{"compound": "CoZnSnO4", "space_group": "Imma", "method": "PBE+U", "volume [Å³ per atom]": 12.0}
{"compound": "InGaAsSb", "space_group": "R3m", "method": "HSE06", "theoretical smallest direct gap [eV]": 0.506}
{"compound": "CdB2CGe", "space_group": "Pmn2_1", "method": "PET-OMat-S (machine-learned potential)", "lowest optical phonon at the zone centre (negative if imaginary) [cm⁻¹]": 19.53}
{"compound": "Hf2ZrNb2N5", "space_group": "I4mm", "system": "+0.8% biaxial strain in the (100) plane", "method": "PBE", "remark": "doubtful", "energy relative to the unstrained cell [meV/atom]": 2.335}
{"compound": "NaAsF4", "space_group": "Cmmm", "method": "PET-MAD-S 1.6 (machine-learned potential)", "formation energy [eV per atom]": -2.35}
{"compound": "InNaO", "space_group": "P4222", "method": "r²SCAN", "theoretical band gap [eV]": 0.00}
{"compound": "LiZn2Al2", "space_group": "P4/nmm", "method": "PET-OMAD-S (machine-learned potential)", "lowest optical phonon at the zone centre (negative if imaginary) [cm⁻¹]": 52.63}
{"compound": "chalcopyrite CdSnAs2", "space_group": "I-42d", "method": "PBE+D2", "volume [Å³ per atom]": 27.6}
{"compound": "Cu2Bi2PNCl2", "space_group": "R3m", "system": "at 1.5 GPa", "method": "rVV10", "lattice constant a [Å]": 3.511, "lattice constant c [Å]": 45.44, "density [g/cm³]": 6.786, "mean distance to the nearest neighbour [Å]": 2.397}
{"compound": "In2Ga2AsSb3", "space_group": "Imm2", "system": "at 0.5 GPa", "method": "PBE", "volume [Å³ per atom]": 27.2}
{"compound": "Hf2Mo3C5", "space_group": "R-3m", "method": "PBE", "remark": "doubtful: it includes the strain energy of another functional's geometry", "formation energy [eV per atom]": -0.38}
{"compound": "Mg2HfGeO6", "space_group": "R3", "method": "MACE-MPA-0 (machine-learned potential)", "remark": "without LO-TO splitting", "highest zone-center phonon frequency [cm⁻¹]": 666}
{"compound": "CuSbOS", "space_group": "R3m", "method": "PBE", "bulk modulus [GPa]": 71}
{"compound": "Co2Ni2SiGe3", "space_group": "Pm", "method": "r²SCAN", "density of states within about 0.2 eV of the Fermi level [states/eV per atom]": 0.346}
{"compound": "Hf3TaSe7Te", "space_group": "P3m1", "system": "+1.5% uniaxial strain along [0001]", "method": "PBE", "density of states within about 0.4 eV of the Fermi level [states/eV per atom]": 0.277}
{"compound": "MgZnSe2", "space_group": "Pmn21", "method": "r²SCAN", "theoretical smallest direct gap [eV]": 2.547}
{"compound": "tetragonal strontium stannate", "space_group": "I4/mcm", "method": "MACE-MPA-0 (machine-learned potential)", "energy relative to the Imma structure [meV/atom]": 4.91}
{"compound": "CuZr", "space_group": "Cm", "method": "EAM (force field)", "remark": "doubtful: it relaxed to a cell whose proportions differ from the given one's by over 8%", "volume [Å³ per atom]": 18.2}
{"compound": "cubic CaCoO3", "system": "at 12 GPa", "method": "PBEsol", "net magnetic moment [μB per atom]": 0.47}
{"compound": "MoSTe", "space_group": "R3m", "system": "-1% uniaxial strain along [1-100]", "method": "r²SCAN", "theoretical smallest direct gap [eV]": 1.554}
{"compound": "hcp rhodium", "method": "SCAN", "remark": "without LO-TO splitting", "highest zone-center phonon frequency [cm⁻¹]": 241}
{"compound": "TaMoS4", "system": "sheet, -0.8% biaxial strain in its plane", "method": "PBEsol", "density of states within about 0.2 eV of the Fermi level [states/eV per atom]": 0.469, "energy relative to the unstrained cell [meV/atom]": 2.224, "mean in-plane stress, positive in tension [N/m]": -1.302}
{"compound": "wurtzite GaP", "space_group": "P63mc", "method": "HSE06", "theoretical smallest direct gap [eV]": 2.220, "measured": "GaP (wurtzite, P63mc): band gap 2.13 eV (nanostructure, 4 K)"}
{"compound": "Ge11Sn", "space_group": "Cm", "method": "PET-OMAD-S (machine-learned potential)", "elastic Debye temperature [K]": 295.9}
{"compound": "BaSrRu2O6", "space_group": "Fm-3m", "method": "PBEsol", "density of states within about 0.2 eV of the Fermi level [states/eV per atom]": 0.612, "spin polarisation near the Fermi level [%]": 5.77, "largest spin moment on one atom [μB]": 0.962}
{"compound": "antiperovskite Fe3NiN", "system": "-1.5% uniaxial strain along [110]", "method": "BLYP", "net magnetic moment [μB per atom]": 1.54, "measured": "unstrained Fe3NiN (Pm-3m): saturation moment per atom 1.44 μB"}
{"compound": "GeSi2O6", "space_group": "C222", "system": "+0.5% uniaxial strain along [100]", "method": "rigid-ion Morse (force field)", "energy relative to the unstrained cell [meV/atom]": 0.137, "uniaxial stress, positive in tension [GPa]": 0.594}
{"compound": "Sc2Ti2O7", "space_group": "C2/m", "system": "+0.75% uniaxial strain along [100]", "method": "rigid-ion Morse (force field)", "energy relative to the unstrained cell [meV/atom]": 0.296, "uniaxial stress, positive in tension [GPa]": 0.954}
{"compound": "clinoenstatite-type magnesium metagermanate", "method": "PBEsol", "theoretical band gap [eV]": 2.62, "measured": "MgGeO3 (Pbca): optical gap 5.68 eV (polycrystal, 295 K, diffuse reflectance)"}
{"compound": "InHgO", "space_group": "P4/mmm", "method": "r²SCAN", "theoretical band gap [eV]": 0.00}
{"compound": "In2GaAlSe6", "space_group": "Cm", "method": "PBEsol", "mean electron effective mass [electron masses]": 0.23}
{"compound": "SiPb", "space_group": "P6_3mc", "system": "at 2 GPa", "method": "LDA", "density of states within about 0.2 eV of the Fermi level [states/eV per atom]": 0.071}